First-principles data

RbCuAg2TeSe in Cm by LDA → electron band mass 0.45 m₀
Mg3NiO4 in Pm-3m by r2SCAN → highest spin magnetic moment among all atomic sites 1.572 Bohr magnetons
Co3PdGeSi3 in R3 by PBEsol → lowest zone-centre optic mode frequency (negative when imaginary) 130.4 cm-1
kotulskite (PdTe), biaxially strained by -2.4% in the (10-10) plane by PET-MAD-S 1.6 (machine-learned potential) → lowest zone-centre optic mode frequency (negative when imaginary) 43.65 cm-1
PdPtBr6 in R-3 by r2SCAN (remark: doubtful: a missing or small moment may come from starting with too little spin, or none; without LO-TO splitting) → highest optical phonon frequency at Γ 201 cm-1
L12 Ni3Sn, biaxially strained by -1.5% in the (001) plane by r2SCAN → lowest zone-centre optic mode frequency (negative when imaginary) 143.7 cm-1
MnCo2Pd in P4mm by PBEsol+SOC → DOS near E_F (about ±0.2 eV) 0.802 states/eV per atom, highest spin magnetic moment among all atomic sites 3.513 Bohr magnetons, maximum on-site orbital magnetic moment (absolute value) 0.090 Bohr magnetons
MoSn2 in I4/mcm by LDA → volume per atom 20.0 Å^3/atom
Zr2GeTiO8 in I-4 by r2SCAN → lowest zone-centre optic mode frequency (negative when imaginary) 153.9 cm-1, average lattice thermal conductivity at 300 K 6.095 W/(m K), lattice thermal conductivity κ_⊥ (normal to c) at 300 K 6.947 W/(m K), isotropic average of the lattice thermal conductivity tensor at 300 K in the absence of isotopic disorder 6.127 W/(m K)
ordered Cd0.75Zn0.25O in P-43m, biaxially strained by -0.5% in the (110) plane by r2SCAN → calculated electronic band gap 0.19 eV; vs observed: unstrained Cd0.75Zn0.25O (alloy, Fm-3m): optical gap 2.8 eV
Ti2GaN in R-3m, +0.75% shear, axes [1-100] and [0001] by PET-OMat-S (machine-learned potential) (remark: without LO-TO splitting) → highest optical phonon frequency at Γ 599 cm-1
Ti4PtAg in P4/mmm by r2SCAN (remark: without LO-TO splitting) → highest optical phonon frequency at Γ 319 cm-1